Calculated properties

We ran rev-vdW-DF2 on As₂S₂Te [R3m, no. 160] and found that its calculated minimum vertical band gap is 0.836 eV. When Ni₆Pd₂Pt [C2/m, no. 12] is calculated with PBEsol, the ρ_calc is 11.70 g/cc, the mean nearest-neighbour distance is 2.471 angstrom, the a-axis lattice constant is 10.68 angstrom, the b is 3.644 angstrom, the cell parameter along the c axis is 5.821 angstrom and the lattice angle β of the conventional cell is 107.7 deg. When AlLiNi₂ [P4/mmm, no. 123] is calculated with SevenNet-l3i5 (machine-learned potential), the Voigt–Reuss–Hill shear modulus is 57.01 GPa, the Young's modulus (Voigt–Reuss–Hill average) is 152.4 GPa, the C11 is 192.4 GPa, the C12 is 141.5 GPa, the C13 is 128.1 GPa and the C33 is 217.2 GPa. We ran r²SCAN on Ga₅PtU [P4/mmm, no. 123] (remark: not the ground state) and found that its calculated band-gap energy is 0.00 eV. Measurements on Ga5PtU (P4/mmm) find a band gap of 0 eV (a metal, no gap).